Computed values

[r2SCAN] monoclinic AlGaO3: calculated bandgap = 3.91 eV [measured: AlGaO3 (alloy, R-3c): band gap 6.45 eV (film, XPS energy-loss onset)]
[PBE] BaO3PdSr (Imm2): calculated bandgap = 0.41 eV
[PBE] CdMgS2 (Cm): calculated bandgap = 2.14 eV
[LAK] As6Ga5Sb (Pmm2): calculated bandgap = 0.00 eV
[MS2] GaReZn4 (F-43m): calculated bandgap = 0.00 eV
[GW (G0W0 from PBE)] zinc-blende InP (F-43m): calculated bandgap = 1.09 eV [measured: band gap 1.34 eV (zincblende, 300 K, direct)]
[PBE] GaS2ScSe (P2/m): calculated bandgap = 0.00 eV
[PBE0] Al4PSb3 (Pmm2): calculated bandgap = 2.02 eV
[PBE] Yb (ytterbium) (Im-3m): calculated bandgap = 0.00 eV [measured: Yb (Fm-3m): band gap 0 eV (a metal, no gap)]
[PBE] MoS4W, sheet, -1.5% biaxial strain in its plane: calculated bandgap = 1.82 eV
[PBE] NaO6RbTa2 (P4/mmm): calculated bandgap = 2.14 eV
[LDA] SnSrTi2O6 (Fm-3m): calculated bandgap = 1.34 eV
[HSE06@PBE] CdHgS2 (P3m1), -2% uniaxial strain along [0001]: calculated bandgap = 1.18 eV
[HSE06] ScAlO3 (Pm-3m): calculated bandgap = 2.85 eV
[GW (G0W0 from PBE)] Ge3Si (C2/m), +0.8% biaxial strain in the (100) plane: calculated bandgap = 0.72 eV
[HSE06] GaInO6Sc2 (P1), P1 order with 57% unlike pairs (remark: doubtful: the cells may differ in a second way, such as a distortion that only some of them made, so their differences needn't come from the stated change): calculated bandgap = 4.25 eV
[HSEsol] LuMn4O8Sc (C2/m) (remark: not the ground state): calculated bandgap = 0.00 eV
[PBE+D3] AlAs2BiGa2 (I-4m2), on the lattice of Ga2AlAs2Sb: calculated bandgap = 0.00 eV
[HSE06@PBE] hexagonal zinc selenide: calculated bandgap = 2.15 eV [measured: band gap 2.8 eV (wurtzite, 0 K, direct)]
[PBEsol] HgS2Zn (P-4m2), on the lattice of CdHgS2: calculated bandgap = 0.21 eV
[PW91] CdPbS2 (R3m): calculated bandgap = 1.16 eV
[PBE] BInN2 (P-6m2): calculated bandgap = 0.00 eV
[PBEsol] MnSi2Ti (P21): calculated bandgap = 0.00 eV
[PBEsol] MgO2Zn (R-3m): calculated bandgap = 2.34 eV [measured: MgO2Zn (alloy, P63mc): band gap 4.5 eV (film)]
[LDA] Fe3SSe2 (P-3m1): calculated bandgap = 0.00 eV
[PBE] CaGe2HfMg (Cmmm): calculated bandgap = 0.00 eV
[LDA] Ca2PbHf3O9 (P4/mmm), at 4 GPa: calculated bandgap = 2.78 eV
[PBE] C2GaV (P3m1), -2.25% uniaxial strain along [0001], other dimensions held: calculated bandgap = 0.32 eV
[PBE] MgZrN2 (R-3m): calculated bandgap = 1.10 eV
[GW (G0W0 from PBEsol)] AlB3N4 (Pm), +2% uniaxial strain along [100], other dimensions held: calculated bandgap = 4.30 eV
[PBE0@PBE] CdS2Zn (P3m1), -2.4% biaxial strain in the (10-10) plane: calculated bandgap = 2.94 eV
[r2SCAN] Nb3S4Se4Ta (P3m1): calculated bandgap = 0.00 eV